PbSiGe$_{2}$ [P3m1] ((0001) in-plane biaxial strain of -0.75%) was studied in DFT-LDA, where its theoretical E$_{g}$ equals 0.00 eV.
MoSnSe$_{2}$Te$_{2}$ [P$\bar{6}$m2] was studied in PBE+D3(BJ), where its theoretical E$_{g}$ equals 0.00 eV.
SnGeO4 [Cmmm] was studied in HSE, where its theoretical E$_{g}$ equals 2.36 eV.
Pb3SiC2 [P3m1] (at 0.5 GPa) was studied in r²SCAN, where its theoretical E$_{g}$ equals 0.00 eV.
Within GGA-PBE, GaInO$_{3}$ II is found to have a theoretical E$_{g}$ of 1.62 eV. As measured, GaInO3 (β-Ga2O3 type, C2/m) has a band gap of 3.3 eV (approximate).
Within HSE, LaLuTa2O8 [P2] (on the lattice of YLuTa2O8) is found to have a theoretical E$_{g}$ of 5.57 eV.
Within revPBE+SOC, a 2D sheet of GeS (germanium(II) sulfide) is found to have a theoretical E$_{g}$ of 1.79 eV.
w-boron nitride [P6$_{3}$mc] (+3% uniaxial deformation along [11$\bar{2}$0]) was studied in HSE06@PBE, where its theoretical E$_{g}$ equals 6.57 eV. In the lab, unstrained BN (phase not stated) shows a band gap of 5.9 eV (298 K).
wurtzite boron monophosphide [P6$_{3}$mc] (pressurized to 2.5 GPa) was studied in GGA-PBEsol, where its theoretical E$_{g}$ equals 0.76 eV. As measured, BP (F-43m) at ambient pressure has a band gap of 2.0 eV (300 K).
Within r²SCAN, Sn$_{4}$Cu$_{3}$Au$_{4}$Pd [C2/m] (pressurized to 6 GPa) is found to have a theoretical E$_{g}$ of 0.00 eV.
Within GGA-PBEsol, In$_{3}$CuAs$_{2}$Se$_{2}$ [P$\bar{4}$m2] (-1.5% uniaxial deformation along [110]) is found to have a theoretical E$_{g}$ of 0.00 eV.
Within GGA-PBEsol, a sheet of GeSe2 (+3.2% biaxial strain in its plane) (remark: doubtful: the gap is so narrow that the bands may be crossed or inverted) is found to have a theoretical E$_{g}$ of 0.02 eV.
In3AlO6 [R3] was studied in GGA-PBE, where its theoretical E$_{g}$ equals 1.63 eV.
wurtzite gallium mononitride was studied in HSE06@PBE, where its theoretical E$_{g}$ equals 2.90 eV. Measurements on it find a band gap of 3.4 eV (2H).
Hg$_{2}$Cd$_{3}$S$_{3}$Se$_{2}$ [R3m] ((0001) in-plane biaxial strain of -1%) was studied in AM05, where its theoretical E$_{g}$ equals 0.00 eV.
Within TPSS, TiZrBa$_{2}$O$_{6}$ [Fm$\bar{3}$m] is found to have a theoretical E$_{g}$ of 2.42 eV. In experiments on TiZrBa2O6 (alloy, Pm-3m), the band gap is 3.3 eV (diffuse reflectance).
Within PBE0@PBE, Ta$_{2}$Pt$_{3}$Se$_{8}$ [Pbam] ((001) in-plane biaxial strain of -1%) is found to have a theoretical E$_{g}$ of 1.92 eV.
Cd$_{4}$Sc [I4/m] (-3% uniaxial deformation along [001]) was studied in r²SCAN, where its theoretical E$_{g}$ equals 0.00 eV.
ZnMgO$_{2}$ [Cm] (-3% uniaxial deformation along [100]) was studied in GGA-PBEsol, where its theoretical E$_{g}$ equals 1.86 eV. In experiments on ZnMgO2 (alloy, P63mc), the band gap is 4.5 eV (film).
Within PBE+U, Li2VO3 [Cc] (no spin) is found to have a theoretical E$_{g}$ of 0.00 eV.
MnFeNi [I4mm] (+1.5% uniaxial strain along [001]) was studied in GGA-PBE (remark: not the ground state), where its theoretical E$_{g}$ equals 0.00 eV.
Within DFT-LDA, CuAu-type InGaP$_{2}$ ((001) in-plane biaxial strain of +2.4%) is found to have a theoretical E$_{g}$ of 0.80 eV. Experimentally, unstrained In0.5Ga0.5P (alloy) has a band gap of 1.99 eV (13 K, direct).
Pd$_{2}$Mn [Pnma] (uniaxially strained by +1.5% along [001], zero transverse strain) was studied in GGA-PBE, where its theoretical E$_{g}$ equals 0.00 eV.
Within GGA-PBE, ilmenite NiTiO3 [R-3] (-2.4% uniaxial strain along [1-100]) is found to have a theoretical E$_{g}$ of 0.97 eV.